DFT results

Co2MnGe(1 1 0) surface [#225], slab: large
functional: RPBE
E_ad of H using RPBE: -0.75 eV
DFT-RPBE CH3 adsorption energy: 0.54 eV
ΔE_H* − ΔE_CH3* from RPBE: -1.29 eV

NiAuPb3 [#11]
functional: DFT-r2SCAN
volume: 24.1 Å^3/atom

B15PN16 [C2]
functional: HSE06+D3
crystallographic density D_x: 2.40 g cm⁻³
E_hull (compound itself excluded from the hull): 71 meV per atom

Th5Be4Ga2Si5(0001) surface [#187]
functional: DFT-r2SCAN
work function: 4.56 eV

Ra3Ge2Po6 [#167]
functional: DFT-r2SCAN
volume: 44.6 Å^3/atom

Mg2S2Cl3 [#2]
functional: DFT-r2SCAN
net magnetization: 0.00 μB/atom

CeGdN2 [#166]
functional: DFT-r2SCAN
remark: the magnetic order is undecided
net magnetization: 1.59 μB/atom

Cs2Zn13Al2 [P321]
functional: r²SCAN+rVV10
volume: 22.1 Å^3/atom

NaLi3F4 [#221]
functional: DFT-r2SCAN
volume: 9.3 Å^3/atom

TaMo3PdHg [#10]
functional: DFT-r2SCAN
bulk modulus B: 195 GPa

LiMgBeAlTe4(1 1 0) surface [#82], against: water
functional: r²SCAN+rVV10
remark: from the mean of two faces 0.3 eV apart; about 0.5 eV less on a face of like energy
VBM depth below vacuum (semi-local functional): 5.79 eV
electron affinity χ from a semilocal functional: 3.22 eV

BaScGa [P-62m], (30-31) surface
functional: DFT-PBEsol
surface energy per unit area: 0.60 J/m^2

Ni7In2GaN2(0 1 0) surface [#38], spin-paired calculation
functional: DFT-r2SCAN
surface energy per unit area: 1.17 J/m^2

Zn3Al2Sn3As8 [I-43m]
functional: r²SCAN+rVV10, with faces that a learned potential relaxed and DFT didn't
energy of formation of a 5 nm nanocrystal based on surface slabs optimised with an ML potential instead of DFT: -0.142 eV per atom

LiP3H2 [#9]
functional: the RPA on the rivals' mixture (on r²SCAN's orbitals)
RPA energy with respect to decomposition products: 33 meV per atom

hexagonal close-packed iridium
functional: DFT-PBEsol
volume: 14.1 Å^3/atom
measured: Ir (Fm-3m): volume 14.15 Å³/atom (diffraction)